Task: estimate the HSE06+D3(BJ) result for AsSb3Se2Te4 in #160.
Answer: calculated smallest direct gap 0.358 eV

Q: What does HSE give for monoclinic Cu2SiS3 in #9 (strained +3.6% in shear between [010] and [100])?
A: The calculated smallest direct gap is 2.505 eV, the energy relative to the unstrained cell is 2.767 meV/atom and the shear stress is 1.381 GPa.
Experimentally, unstrained Cu2SiS3 (Cc) has a band gap of 2.56 eV (powder).

Task: estimate the B3LYP result for Ca2AuSb in #225 (lattice fixed to that of Ca2AuBi).
Answer: calculated smallest direct gap 0.912 eV

Task: estimate the GGA-PBEsol result for La2LuAlS6 in R3.
Answer: calculated smallest direct gap 2.200 eV

Task: estimate the r²SCAN result for MgCd5Se6 in #156.
Answer: calculated smallest direct gap 1.305 eV

Q: What does HSEsol give for Zn3Cd2In2S8 in #22 (ε_biax = -3.6% in the (001) plane)?
A: The calculated smallest direct gap is 2.278 eV, the energy relative to the unstrained cell is 14.22 meV/atom and the mean in-plane stress, positive in tension is -2.932 GPa.

Q: What does r2SCANh give for Hg2Cd3SSe4 in Imm2?
A: The calculated smallest direct gap is 0.769 eV.

Task: estimate the HSE result for BeTe in #216 (strained +0.75% in shear between [110] and [001]).
Answer: calculated smallest direct gap 4.412 eV, energy relative to the unstrained cell 0.189 meV/atom and shear stress 0.402 GPa
In experiments on unstrained BeTe (F-43m), the smallest direct gap is 4.1 eV (298 K).

Q: What does DD-r2SCANH+SOC give for VFe4AlGe2 in #166?
A: The calculated smallest direct gap is 0.656 eV.

Q: What does HSE give for Cs5AgI4 in #139?
A: The calculated smallest direct gap is 2.125 eV.

Task: estimate the GGA-PBEsol result for AgAuN4Te2 in P-1 (+1.5% uniaxial strain along [010]).
Answer: calculated smallest direct gap 0.908 eV

Q: What does HSE06+D3 give for IBrCl2 in #2 (at a pressure of 2 GPa)?
A: The calculated smallest direct gap is 2.500 eV.

Task: estimate the evGW0@PBEsol result for AuBS2 in #4.
Answer: calculated smallest direct gap 1.523 eV

Task: estimate the HSE result for MgZn3O4 in #215.
Answer: calculated smallest direct gap 3.050 eV
As measured, Mg0.25Zn0.75O (alloy, wurtzite, P63mc) has a band gap of 3.8 eV (film, 300 K, optical absorption).

Task: estimate the GGA-PBEsol result for rhombohedral KNbO3 in #160 (ε_biax = +1% in the (0001) plane).
Answer: calculated smallest direct gap 3.158 eV

Task: estimate the TASK result for MgHfSiO5 in #9 (lattice fixed to that of MgTiSiO5).
Answer: calculated smallest direct gap 6.730 eV

Q: What does r2SCAN0 give for In6NP4As in R3 (-1% biaxial strain in the (0001) plane)?
A: The calculated smallest direct gap is 1.384 eV.

Task: estimate the optB88-vdW result for ZnN6 in #5 ((001) in-plane biaxial strain of -2.4%, no out-of-plane cell relaxation).
Answer: calculated smallest direct gap 3.460 eV

Q: What does DD-r2SCANH give for NbIrSn in #216 (ε_biax = -0.8% in the (001) plane)?
A: The calculated smallest direct gap is 1.523 eV.

Q: What does B3LYP give for Ba4PoTe3 in #221 ((001) in-plane biaxial strain of +2.4%, no out-of-plane cell relaxation)?
A: The calculated smallest direct gap is 2.729 eV.

Q: What does evGW@r2SCAN give for CdGa4P4Se in #160?
A: The calculated smallest direct gap is 2.466 eV.

Task: estimate the r2SCAN0 result for In5As4Sb in #82.
Answer: calculated smallest direct gap 1.067 eV

Q: What does DD-RSH-CAM give for BeO in #216?
A: The calculated smallest direct gap is 11.63 eV.
Measurements on BeO (wurtzite, P63mc) find a band gap of 10.59 eV.

Task: estimate the HSE result for SnPbGe3Si3 in #6 (ε_biax = +0.8% in the (001) plane).
Answer: calculated smallest direct gap 0.164 eV

Q: What does rev-vdW-DF2 give for skippenite (Bi2Se2Te) (at a pressure of 1.5 GPa)?
A: The calculated smallest direct gap is 0.475 eV.
Measurements on Bi2Se2Te (alloy, R-3m) at ambient pressure find a band gap of 0.25 eV (ARPES at 10-80 K).

Task: estimate the HSE result for GaVO4 in #82 (at a pressure of 6 GPa).
Answer: calculated smallest direct gap 5.019 eV

Q: What does M06-SX give for LuInSe2 in #166?
A: The calculated smallest direct gap is 1.996 eV.

Task: estimate the CAM-B3LYP result for Rb2AuI in #63.
Answer: calculated smallest direct gap 4.171 eV, shear modulus (Hill average) 5.14 GPa, Young's modulus (Hill average) 13.14 GPa, Poisson's ratio (Hill average) 0.279, longitudinal speed of sound in a polycrystal 1.949 km/s and transverse speed of sound in a polycrystal 1.079 km/s

Task: estimate the HSE12s result for Mg3Hg3Se5Te in #156.
Answer: calculated smallest direct gap 0.182 eV

Task: estimate the evGW@r2SCAN result for MgTiF6 in #225.
Answer: calculated smallest direct gap 11.80 eV

Q: What does HISS give for Ga7N2P5 in #160?
A: The calculated smallest direct gap is 0.376 eV.

Q: What does r²SCAN give for Ga2S2Se in I41md?
A: The calculated smallest direct gap is 2.921 eV.